Computed values

Br2Cl4Fr2Po in I4/mmm, tetragonal, neutral bromine-site vacancy, 36-atom simulation cell, with respect to the elemental phases
functional: PBEsol
formation energy E_f: 1.95 eV

IrLaSn3(100) surface in I4mm, tetragonal, film thickness 7.1 Å
functional: HSE12s
remark: doubtful: it includes the strain energy of another functional's geometry
γ_surf: 0.89 J m-2

Rb2SbF5 in Cmcm, Ge substituting for Sb, 1 in 4
functional: r2SCAN
total spin moment per cell: 1 μ_B
highest spin magnetic moment among all atomic sites: 0.181 μ_B

AgAuLa3 in Cmcm, orthorhombic
functional: r2SCAN+D3(BJ)-ATM
E_form: -0.43 eV per atom

Ir2Nb3Ti3 in Pmm2, orthorhombic, neutral iridium-site vacancy (site 1 of 2), supercell size: 32 atoms
functional: r2SCAN
mean outward NN displacement Δr around the defect: 0.054 Å
maximum displacement of a host atom from its unrelaxed position: 0.074 Å

In5Sr(10-10) surface in P6/mmm, hexagonal, film thickness 17.9 Å
functional: r2SCAN
γ_surf: 0.62 J m-2

Nb5S2 in I4/mmm, tetragonal
functional: HSE06
theoretical band-gap energy: 0.00 eV

CaPZr in P4/nmm, tetragonal
functional: LDA
density of states within about 0.2 eV of the Fermi energy: 0.331 states/eV per atom

Br2Sn in P-3m1, trigonal, 2D slab, 2L
functional: r2SCAN+rVV10
theoretical band-gap energy: 2.35 eV
experimental value: bulk Br2Sn (Pnma): band gap 3.5 eV (single crystal, 300 K, optical absorption)

CS5Y5(100) surface in C2/m, monoclinic, film thickness 11.5 Å
functional: HISS
work function φ: 3.00 eV

MnCr2WO8 in Cmmm, neutral Cr vacancy, 24-atom cell
functional: PBEsol
remark: not the ground state
density of states within about 0.4 eV of the Fermi energy: 0.432 states/eV per atom
spin polarisation near the Fermi level: 31.05 %
total spin moment per cell: 11.63 μ_B
highest spin magnetic moment among all atomic sites: 2.658 μ_B

GaIn7S3Se5, 2D slab
functional: PBEsol
remark: doubtful
electron affinity: 4.33 eV

Zr8Ga4CN3 in P-3m1, neutral N vacancy (site 1 of 2), 48-atom cell, from the pure elements
functional: PET-OMAD-S (machine-learned potential)
formation energy E_f: 4.57 eV

Ge2Y3(101) surface in P4/mbm, tetragonal, film thickness 5.5 Å
functional: AM05
density of states within about 0.2 eV of the Fermi energy: 1.170 states/eV per atom

AlAsGaSb in P-4m2, tetragonal, phosphorus substituting for arsenic, sublattice concentration 1/8
functional: r2SCAN
unit cell dimension a: 4.181 Å
c lattice constant: 11.76 Å
mean dopant-site bond length (CN = 4): 2.431 Å
relative change in volume per atom: -0.698 %

GeSSe, 2D slab
functional: optB88-vdW
remark: doubtful
electron affinity: 4.19 eV